When MnCoNi2 [F-43m] is calculated with GGA-PBE, the formation energy is 0.07 eV per atom. We ran revPBE on SrYPd4C4 [F222] and found that its formation energy is 0.42 eV per atom. When Rb3FeV2O8 [P-3m1] is calculated with PBE+U, the formation energy is -2.25 eV per atom. When InSbS3 [C2/m] is calculated with TPSS (remark: doubtful: it includes the strain energy of another functional's geometry), the formation energy is -0.35 eV per atom. When Fe3Co2NiB2 [P2_1] is calculated with GGA-PBE, the formation energy is -0.21 eV per atom. We ran MACE-MPA-0 (machine-learned potential) on Ti3Co3SnSi2 [P-62m] and found that its formation energy is -0.63 eV per atom. When PtSi3P2 [P1] is calculated with GGA-PBE, the formation energy is -0.43 eV per atom. We ran PET-MAD-S 1.6 (machine-learned potential) on KTi2CP [P4mm] and found that its formation energy is -0.57 eV per atom. When Ta2CrMoP4 [Pm] is calculated with PET-OMat-S (machine-learned potential), the formation energy is -0.64 eV per atom. We ran PET-OMat-S (machine-learned potential) on Mo2SiGe3 [Amm2] and found that its formation energy is -0.19 eV per atom. When KBr2Cl [P4/mmm] is calculated with PET-MAD-S 1.6 (machine-learned potential), the formation energy is -1.20 eV per atom. We ran PET-MAD-S 1.6 (machine-learned potential) on PbGe5 [I-4m2] and found that its formation energy is 0.12 eV per atom. When Hf2ZrC3 [P2/m] is calculated with revTPSS (remark: doubtful: it includes the strain energy of another functional's geometry), the formation energy is -1.10 eV per atom. When Mo2S3Te [P3m1] is calculated with DFT-LDA (remark: doubtful: it includes the strain energy of another functional's geometry), the formation energy is -0.85 eV per atom. We ran GGA-PBEsol on Ni4GeSi3 [Cmc2_1] and found that its formation energy is -0.53 eV per atom. When NiBe [Pm-3m] is calculated with r2SCAN meta-GGA, the formation energy is -0.47 eV per atom. We ran DFT-LDA on K2TaNbO6 [R3m] (remark: doubtful: it includes the strain energy of another functional's geometry) and found that its formation energy is -3.05 eV per atom. When NbWSi4 [C2/m] is calculated with rev-vdW-DF2 (remark: doubtful: it includes the strain energy of another functional's geometry), the formation energy is -0.35 eV per atom. When SnGeSi4P8 [Pm] is calculated with GGA-PBE, the formation energy is 0.08 eV per atom. When MgSiN2 (magnesium silicon nitride) [P-6m2] is calculated with WC (remark: doubtful: it includes the strain energy of another functional's geometry), the formation energy is 0.42 eV per atom. We ran MACE-MPA-0 (machine-learned potential) on HfTi3N4 [Pm-3m] and found that its formation energy is -1.77 eV per atom. We ran GGA-PBE on MgCoTe4 [P2_1/c] (remark: doubtful: it includes the strain energy of another functional's geometry) and found that its formation energy is -0.26 eV per atom. When V2ZnAl [P4/mmm] is calculated with GGA-PBEsol, the formation energy is -0.12 eV per atom. We ran PET-OMat-S (machine-learned potential) on FePtPd2Ni4 [P4mm] and found that its formation energy is -0.05 eV per atom. When LaNi3B4O12 [R32] is calculated with GGA-PBEsol, the formation energy is -1.94 eV per atom. We ran GGA-PBEsol on Ba2ZrTiO6 [Amm2] (remark: doubtful: it includes the strain energy of another functional's geometry) and found that its formation energy is -3.26 eV per atom. We ran GGA-PBEsol on Ru2Pd2GeSi3 [Pm] and found that its formation energy is -0.58 eV per atom. In the lab, CuInS2 (I-42d) shows a formation enthalpy of -222 kJ/mol (give or take 0.034, from 902 to 1,110 K, by Knudsen-cell mass spectrometry). When CuInS2 [R3m] is calculated with PBE+D3, the formation energy is -0.52 eV per atom. We ran GGA-PBEsol on Ga3AlP2As2 [P3m1] and found that its formation energy is -0.38 eV per atom. We ran rSCAN on Sn5Si9 [R3m] (remark: doubtful: it includes the strain energy of another functional's geometry) and found that its formation energy is 0.18 eV per atom. When Au7Cu3 [C2] is calculated with r2SCAN meta-GGA (remark: doubtful: it includes the strain energy of another functional's geometry), the formation energy is 0.03 eV per atom. When NbTiO4 [P2_1/c] is calculated with SCAN (remark: doubtful: it includes the strain energy of another functional's geometry), the formation energy is -3.13 eV per atom.